Within r²SCAN+D4, tetragonal Ag1 Cu1 I2 (No. 129) is found to have a volume per atom of 29.0 Å³/atom. The (001) surface of Pt3B (Cm) was studied in RPBE, where its RPBE dissociative adsorption energy of CH4 (adjacent fragments) equals 0.94 eV. A (110)-oriented surface of tetragonal C2 Ni1 U1 (No. 129) was studied in RPBE, where its energy of nitrogen adsorption with the revised Perdew–Burke–Ernzerhof (RPBE) functional equals -0.32 eV. InAs with 47% GaAs, doped with 10^19.2 cm⁻³ Be, grown at 500 °C with anion share 0.5 and 10^−1 bar of hydrogen, annealed at 400 °C was studied in r²SCAN, where its log10 of the p-type carrier density in 1/cm³ equals 19.20, its log10 concentration at the solubility limit (at./cm³) equals 19.71 and its chemical-potential supersaturation equals -0.167 eV. cubic Ru8 Th3 Y5 (No. 221) was studied in r²SCAN+rVV10, where its heat of formation equals -0.40 eV atom⁻¹. LiGdCu2As2 (P-3m1) was studied in r2SCAN meta-GGA, where its heat of formation equals -0.81 eV atom⁻¹. B2 ZrPd (Pm-3m) was studied in r2SCAN meta-GGA, where its heat of formation equals -0.58 eV atom⁻¹. Experimentally, ZrPd (Cm) has a formation enthalpy of -122.6 kJ/mol (high-temperature mixing calorimetry at 1400 K). HfPSe (Pnma) was studied in r2SCAN meta-GGA, where its calculated E_g equals 0.00 eV. rhombohedral Hf2 S4 Se2 Ta1 (No. 166) was studied in r2SCAN meta-GGA, where its total magnetic moment per atom equals 0.09 μB/atom. Within r2SCAN meta-GGA, K2LiYH6 (Fm-3m) is found to have a heat of formation of -0.36 eV atom⁻¹. Within HSE06 hybrid DFT, orthorhombic Cl4 Cu1 Li1 Mg1 (No. 74) is found to have a calculated E_g^dir of 4.46 eV. A (010)-oriented surface of orthorhombic Lu1 Ni1 (No. 63) (ISPIN = 1) was studied in DFT (PBE), where its work function Φ equals 2.97 eV.